First-principles data

According to AM05, LiAgCaPbBr6 [R3] has a mean high-frequency relative permittivity of 4.166, a static refractive index n(0) averaged over directions of 2.041 and a birefringence (n_e − n_o) of -0.013.

According to r²SCAN, ordered AlP0.25As0.25Sb0.5 [Amm2, orthorhombic] has a hole conductivity effective mass (directional harmonic mean) of 0.243 m₀.

According to PBEsol, ordered Mg0.5Zn1.5SiS4 [R-3m, rhombohedral] has a hole conductivity effective mass (directional harmonic mean) of 0.504 m₀, a G_H of 37.43 GPa, a Hill Young's modulus E_H of 98.68 GPa, a Γ-point frequency of the computational cell's topmost phonon branch of 449.6 cm^-1, an energy relative to the composition-weighted average of Mg2SiS4 and Zn2SiS4 in their Fd-3m forms of 3.138 meV atom⁻¹ and a Hill-averaged Poisson ratio of 0.318.

At the GFN1-xTB (tight binding) level, Ga4SiO4 [I-4, tetragonal] shows an elastic stiffness coefficient c44 of 19.03 GPa, a Hill-averaged Poisson ratio of 0.349, a v_L (polycrystal) of 4.618 km/s, a shear sound speed (polycrystalline) of 2.225 km/s and a Debye temperature Θ_D from the average sound velocity of 287.3 K.

At the MACE-MPA-0 (machine-learned potential) level, Mg2Cu3P [R-3m, rhombohedral] shows a mean atomic volume of 14.5 Å³/atom.

According to r²SCAN, Fe2Ni2In [R-3m, rhombohedral] (remark: without LO-TO splitting) has a highest-frequency Γ mode without LO–TO splitting of 242 cm^-1.

At the PBEsol level, Li2ScTlS2Se2 [P1, triclinic] (-1.5% strain applied along the [010] axis) (remark: without LO-TO splitting) shows a highest-frequency Γ mode without LO–TO splitting of 368 cm^-1.

At the r²SCAN+rVV10 level, LiBa2NbO6 [Fm-3m, cubic] shows a mean atomic volume of 13.7 Å³/atom.

At the r²SCAN level, V4InGa [C2/m] (remark: without LO-TO splitting) shows a highest-frequency Γ mode without LO–TO splitting of 305 cm^-1.

At the PET-OMAD-S (machine-learned potential) level, ordered ZrSn0.5Ge0.5O4 [Cmmm, orthorhombic] shows a mean atomic volume of 11.8 Å³/atom.

According to HSE06, InB5P4As2 [P3m1, trigonal] has a DOS within ~0.4 eV of E_F of 0.110 states/eV per atom.

According to HSE03, InSn [Pm-3m] has a Fermi velocity averaged over the Fermi surface of 14.91 10⁵ m/s.

At the PBEsol level, Hg2ZnSSe2 [P3m1, trigonal] shows a bulk modulus B_0 of 56 GPa.

According to r²SCAN+D3(BJ), PdSnS4 [C2/m, monoclinic] has an average S-site bond length (3 nearest neighbors) of 2.477 Å.

At the PBEsol level, V3MoSi2 [Cmmm, orthorhombic] shows a ΔE_f of -0.38 eV/atom.

At the SevenNet-l3i5 (machine-learned potential) level, scheelite-type LuVO4 (at 10 GPa) shows a lowest optical phonon frequency at Γ (imaginary shown as negative) of 114.2 cm^-1.

According to PBEsol, MgBeHg2S4 [I-42m, tetragonal] (remark: without LO-TO splitting) has a highest-frequency Γ mode without LO–TO splitting of 500 cm^-1.

According to GLLB-SC, ZnO has a calculated minimum direct band gap of 2.323 eV. As measured, ZnO (P63mc) has a band gap of 3.4 eV (wurtzite, 300 K).

According to HISS, ordered Mg0.25Hg0.5Zn0.25Te [R3m, rhombohedral] has a Debye temperature Θ_D from the average sound velocity of 174.0 K.

According to PET-MAD-S 1.6 (machine-learned potential), CdTe (-0.5% strain applied along the [111] axis) has a mean atomic volume of 35.1 Å³/atom. Measurements on unstrained CdTe (F-43m) find a volume of 34.01 Å³/atom (diffraction).

According to SevenNet-0+D3(BJ) (machine-learned potential), ordered Sn0.5Si0.125Ge0.375 [Cm, monoclinic] (remark: without LO-TO splitting) has a highest-frequency Γ mode without LO–TO splitting of 321 cm^-1.

At the PBEsol level, ScCoIr2B2 [Cccm, orthorhombic] (+2% (010) biaxial strain, out-of-plane dimension fixed) shows a lowest optical phonon frequency at Γ (imaginary shown as negative) of -65.94 cm^-1.

At the optB88-vdW level, Pd2Pt2Al [C2/m, monoclinic] (in the unit cell of Ni2Pt2Al) shows a calculated E_g of 0.00 eV.

According to r²SCAN, C54 TiGe2 [Fddd] has an intrinsic resistivity at 300 K of 13.7 uOhm cm. As measured, TiGe2 (Fddd) has a resistivity of 20 μΩ cm.

According to r²SCAN, Ga4PBiSb2 [R3m, rhombohedral] has a theoretical density of 5.781 g/cm^3, an average nearest-neighbor distance of 2.557 Å, an a of 4.260 Å, a length of lattice vector c of 41.81 Å and a first-shell ⟨d⟩ at the Ga site of 2.609 Å.

At the LDA level, BaSn2 [P63/mmc] shows a DOS within ~0.4 eV of E_F of 0.293 states/eV per atom.

At the PBEsol level, ordered BaZn0.5Cd1.5Ge2 [C222, orthorhombic] shows a DOS within ~0.2 eV of E_F of 0.249 states/eV per atom.

At the r²SCAN+SOC level, W3NbRh2 [Fmm2, orthorhombic] shows a calculated E_g of 0.00 eV.

According to r²SCAN, CaAsPN4 [Cc, monoclinic] has a mean atomic volume of 12.6 Å³/atom.

According to BEEF-vdW, AcSCl [F-43m] has a lowest optical phonon frequency at Γ (imaginary shown as negative) of 143.4 cm^-1.

According to PBEsol, Cs2NiF5 [P4/mmm] has a largest single-site spin moment (m_max) of 0.591 μ_B.

According to r²SCAN+rVV10, SrNi2Cd [R-3m] has a DOS within ~0.2 eV of E_F of 0.561 states/eV per atom.